PBE+D3(BJ) run on orthorhombic silver(I) sulfate finished: energy of formation = -0.9 eV per atom [observed: formation enthalpy = -716 kJ/mol (298.15 K, evaluated thermochemical table)]
PBEsol run on macedonite (lead titanium oxide), biaxially strained by -1.5% in the (110) plane finished: lowest optical phonon at the zone centre (negative if imaginary) = 82.08 cm⁻¹, mean electronic relative permittivity = 7.391, long-wavelength refractive index (mean over directions) = 2.719 [observed: unstrained PbTiO3 (P4mm): electronic permittivity = 6.25, refractive index = 2.668 (ceramic, at 633 nm)]
vdW-DF-cx run on orthorhombic Zr3Ta3Pb4 [Amm2, #38] finished: density of states within about 0.2 eV of the Fermi level = 0.544 states/eV per atom
r²SCAN run on orthorhombic GeSi2O6 [C222, #21], biaxially strained by +1.2% in the (100) plane finished: energy relative to the unstrained cell = 2.347 meV/atom, mean in-plane stress, positive in tension = 2.161 GPa
PET-OMAD-S (machine-learned potential) run on CsCl-type CaHg finished: longitudinal speed of sound in a polycrystal = 2.968 km/s, transverse speed of sound in a polycrystal = 1.687 km/s, elastic Debye temperature = 189.1 K
GLLB-SC run on tetragonal germanium oxide [I4_1/amd, #141] finished: theoretical band gap = 4.5 eV [observed: GeO2 (amorphous): optical gap = 5.6 eV (absorption edge, fused glass)]
PBEsol run on ZrTaC2 [P4/mmm], +2.25% shear strain between [001] and [110] (remark: without LO-TO splitting) finished: top optical phonon = 640 cm⁻¹
r²SCAN run on rhombohedral rhodium sesquisulfide [R-3c, #167], P = 6 GPa (remark: without LO-TO splitting) finished: top optical phonon = 448 cm⁻¹
r²SCAN run on hexagonal In2BN3 [P6_3mc, #186] finished: mean electron mass = 0.11 electron masses
r2SCAN+rVV10 run on SnAsSe, freestanding sheet, cell parameters taken from GeAsSe finished: ionization potential = 5.4 eV
PBEsol run on CuPdCo4Pt2 [P2/m] finished: energy of formation = 0.1 eV per atom
r²SCAN run on trigonal Na3ClI2 [P-3m1, #164], +3% equibiaxial strain in (0001), other strain components zero finished: theoretical band gap = 4.0 eV
PBEsol run on orthorhombic Sr6CGeO2 [Imm2, #44] finished: density = 4.530 g/cm³, mean distance to the nearest neighbour = 2.595 Å, lattice constant a = 7.007 Å, lattice constant b = 9.903 Å, lattice constant c = 6.786 Å, mean distance from the C site to its 12 nearest neighbours = 3.446 Å
PBEsol run on CdSeMoO6, freestanding sheet, +1% in-plane biaxial strain finished: energy relative to the unstrained cell = 0.869 meV/atom, mean in-plane stress, positive in tension = 1.292 N/m
rigid-ion Morse (force field) run on orthorhombic ordered Zr0.5Ti0.5O2 [Cmmm, #65], uniaxial [001] strain of -1.5% finished: lowest optical phonon at the zone centre (negative if imaginary) = 178.1 cm⁻¹
rev-vdW-DF2 run on trigonal MoSnTe4 [P3m1, #156] finished: density of states within about 0.2 eV of the Fermi level = 0.692 states/eV per atom, shear modulus (Hill average) = 8.81 GPa, Young's modulus (Hill average) = 23.85 GPa, elastic constant C11 = 43.39 GPa, elastic constant C12 = 17.54 GPa, elastic constant C13 = 22.77 GPa
PBE run on InCoF4 [P-43m], on the lattice of InTiF4 finished: density of states within about 0.2 eV of the Fermi level = 0.945 states/eV per atom, spin polarisation near the Fermi level = -97.38 %, largest spin moment on one atom = 2.982 μB
PBE run on aluminium nitride, P = 10 GPa finished: volume = 10 Å³ per atom [observed: AlN (P63mc) at ambient pressure: volume = 10.43 Å³/atom (diffraction)]
PET-OMat-S+D3(BJ) (machine-learned potential) run on hexagonal MoSeTe [P6_3mc, #186] finished: elastic constant C44 = 21.80 GPa, Poisson's ratio (Hill average) = 0.216
PBE+D3(BJ) run on trigonal vanadium(IV) selenide [P-3m1, #164] finished: density = 6.135 g/cm³, mean distance to the nearest neighbour = 2.474 Å, lattice constant a = 3.305 Å, lattice constant c = 5.976 Å, mean distance from the V site to its 6 nearest neighbours = 2.474 Å [observed: a = 3.36, c = 6.13 Å (CdI2 type (C6))]
PBEsol run on ZnAl2Se4, sheet (remark: without LO-TO splitting) finished: top optical phonon = 463 cm⁻¹
EAM (force field) run on monoclinic Zr4Mo5Fe3 [C2/m, #12] finished: volume = 16 Å³ per atom
PBEsol run on tetragonal hafnium germanate [P-4m2, #115] finished: volume = 10 Å³ per atom [observed: HfGeO4 (I41/a): volume = 10.34 Å³/atom (diffraction)]
LDA (VWN) run on RuCoPtAg [Pmmm] finished: density of states within about 0.2 eV of the Fermi level = 1.624 states/eV per atom, mean Fermi velocity = 2.503 10⁵ m/s, spin polarisation near the Fermi level = -19.65 %, largest spin moment on one atom = 1.549 μB
WC run on HfZrMo4 [F-43m], at 5 GPa finished: density of states within about 0.2 eV of the Fermi level = 0.535 states/eV per atom
revTPSS run on PtPdSi2 [Pmc21] finished: density of states within about 0.2 eV of the Fermi level = 0.245 states/eV per atom
r²SCAN run on tetragonal LiZn2InTe4 [I-42m, #121], P = 0.5 GPa finished: volume = 30 Å³ per atom
LDA run on VW2MoS8 [P3m1], on the lattice of TaW2MoS8 finished: density of states within about 0.4 eV of the Fermi level = 0.205 states/eV per atom, spin polarisation near the Fermi level = -6.83 %, largest spin moment on one atom = 0.307 μB
r2SCAN+rVV10 run on hexagonal ordered W0.5Mo0.5S2 [P-6m2, #187] finished: energy of formation = -1.0 eV per atom
PBE+D3 run on tetragonal Cd4Sn3Pb [I-42m, #121], cell parameters taken from In4Sn3Pb finished: theoretical band gap = 0.0 eV
LDA run on CdI2-type hafnium disulphide, biaxially strained by +3% in the (0001) plane finished: hole mass (harmonic mean over directions) = 0.645 m_e, energy relative to the unstrained cell = 18.67 meV/atom, mean in-plane stress, positive in tension = 4.740 GPa
PBEsol run on orthorhombic hafnium dioxide [Pbcn, #60] (remark: doubtful) finished: hole mass (harmonic mean over directions) = 2.936 m_e